Computed values

Calculations on tetragonal PtPdZn8 (P4/m) with optB88-vdW yield a calculated VBM–CBM gap of 0.00 eV.
Calculations on orthorhombic ZnMg4S2Se3 (Imm2) (+1.5% biaxial strain in the (001) plane) with DFT-LDA yield a calculated VBM–CBM gap of 2.15 eV.
With HSE, we obtain for WC-type NbN (at 2.5 GPa) a calculated VBM–CBM gap of 0.00 eV. Experimentally, NbN (Fm-3m) at ambient pressure has a band gap of 0 eV (a metal, no gap).
Calculations on cubic ZrHfBa2O6 (Fm-3m) (at 5 GPa) with MS1 yield a calculated VBM–CBM gap of 3.86 eV.
With TPSS, we obtain for orthorhombic Mg3TeS2 (Cmc2_1) a calculated VBM–CBM gap of 3.07 eV.
Calculations on orthorhombic PdZr2 (Fmmm) with GGA-PBEsol yield a calculated VBM–CBM gap of 0.00 eV.
With M05, we obtain for tetragonal Mg2SSe (P-4m2) (+1.5% biaxial strain in the (100) plane) a calculated VBM–CBM gap of 5.12 eV.
With HSE, we obtain for trigonal In3Ga5P8 (P3m1) a calculated VBM–CBM gap of 1.51 eV.
With r²SCAN, we obtain for tetragonal MgSrBa2O (P4/mmm) a calculated VBM–CBM gap of 0.00 eV.
Calculations on scheelite-type VYO4 (I4_1/a) with HSE yield a calculated VBM–CBM gap of 4.35 eV. In the lab, VYO4 (I41/amd) shows a band gap of 3.7 eV (phosphor host, Eu activated).
Calculations on monoclinic Pb5SnSi4Ge2 (Cm) with HSE yield a calculated VBM–CBM gap of 0.00 eV.
With HSE, we obtain for triclinic Ga3AlS6 (P1) a calculated VBM–CBM gap of 3.15 eV.